DFT results

cubic V2FeSi in Fm-3m, no. 225 by PET-OMat-S (machine-learned potential) (remark: not the ground state) => atomic volume 12 Å^3/atom
monoclinic Mg3Al2N4 in C2/c, no. 15, +1.2% axial strain in the [100] direction by PBEsol => atomic volume 11 Å^3/atom
orthorhombic ordered CsPbBr1.5I1.5 in Pmmm, no. 47, under 1 GPa pressure by SevenNet-0 (machine-learned potential) => atomic volume 46 Å^3/atom
orthorhombic ordered W0.5Mo0.5 in Amm2, no. 38, -0.75% axial strain in the [010] direction by EAM (force field) => atomic volume 16 Å^3/atom
orthorhombic Pd2AuAg in Pmm2, no. 25 by PBEsol => atomic volume 16 Å^3/atom
Al2PSb in P3m1 by WC => atomic volume 25 Å^3/atom
monoclinic WHf2SiO8 in Pm, no. 6 by PBEsol => atomic volume 11 Å^3/atom
trigonal ordered Hg0.5Cd0.5S0.5Te0.5 in P3m1, no. 156 by MACE-MPA-0 (machine-learned potential) => atomic volume 32 Å^3/atom
orthorhombic CuAl3 in Cmmm, no. 65 by PBEsol => atomic volume 15 Å^3/atom
trigonal WMo2 in P-3m1, no. 164 by PET-OMat-S (machine-learned potential) => atomic volume 16 Å^3/atom
alpha-PbO2-type titanium dioxide by PET-OMAD-S (machine-learned potential) => atomic volume 10 Å^3/atom; vs experimental value: TiO2 (P42/mnm): volume 10.39 Å³/atom (300 K, diffraction)
PdNi3Ge4 in Pm by PET-OMat-S (machine-learned potential) => atomic volume 14 Å^3/atom
monoclinic ordered Sn0.75Ge0.25S0.125Se0.625Te0.25 in Pm, no. 6 by PBEsol => atomic volume 26 Å^3/atom
ThCr2Si2-type BaPd2As2 in I4/mmm by PET-MAD-S 1.6 (machine-learned potential) => atomic volume 21 Å^3/atom
monoclinic RuCo in C2/m, no. 12 by PBE => atomic volume 12 Å^3/atom
cubic Laves phase ScNi2 by PBE => atomic volume 14 Å^3/atom; vs experimental value: volume 13.84 Å³/atom (diffraction)